Simulation summary

HLE17 run on Y₆MoO₁₂ (space group #148) (remark: doubtful) finished: hole mass (harmonic mean over directions) = 2.534 m_e
r2SCAN run on BaLaCu2Zn2 (space group P-3m1) finished: resistivity at 300 K = 32.3 μΩ cm
r2SCAN+rVV10 run on LaPt3Cu2 (space group P6/mmm), on the lattice of LaNi3Cu2 finished: density of states within about 0.2 eV of the Fermi level = 0.440 states/eV per atom
LDA run on RhGeO₄ (space group #65), uniaxial [010] strain of +1% finished: density of states within about 0.2 eV of the Fermi level = 0.489 states/eV per atom, energy relative to the unstrained cell = 1.707 meV/atom, uniaxial stress, positive in tension = 5.343 GPa
r2SCAN+D3(BJ) run on Ti₃S₅Se (space group #146), lattice fixed to that of Hf₃S₅Se finished: mean distance to the nearest neighbour = 2.480 Å, mean distance from the Ti site to its 6 nearest neighbours = 2.496 Å
HSE06 run on HfFeNiSi₂ (space group #119), uniaxial [001] strain of -0.8% finished: lowest optical phonon at the zone centre (negative if imaginary) = 135.7 cm⁻¹
LDA+SOC run on MnCoNiSn (space group #216), lattice fixed to that of MnCoNiAl finished: net magnetic moment = 1.01 μB per atom [measured: unstrained MnCoNiSn (F-43m): saturation moment per atom = 1.2 μB (5 K, magnetisation isotherm to 50 kOe)]
OFR2 run on NbNi₂Si₂ (space group #139) finished: volume = 12.7 Å³ per atom
PET-OMAD-S (machine-learned potential) run on Li3Tl (space group Fm-3m), -0.5% biaxial strain in the (111) plane finished: lowest optical phonon at the zone centre (negative if imaginary) = 185.3 cm⁻¹
PET-OMAD-S (machine-learned potential) run on ordered Ga₀.₇₅Al₀.₂₅Sb₀.₂₅As₀.₇₅ (space group #25) finished: volume = 24.2 Å³ per atom
PET-OMat-S (machine-learned potential) run on YAu₅ (space group #189) finished: lowest optical phonon at the zone centre (negative if imaginary) = 34.40 cm⁻¹
r2SCAN run on B₃N₂P (space group #119), (110) biaxial strain, ε = -0.75% finished: lattice constant a = 2.779 Å, lattice constant c = 11.78 Å, density = 3.339 g/cm³, mean distance to the nearest neighbour = 1.669 Å, shortest distance from N to its first shell of neighbours = 1.630 Å, longest distance from N to its first shell of neighbours = 1.636 Å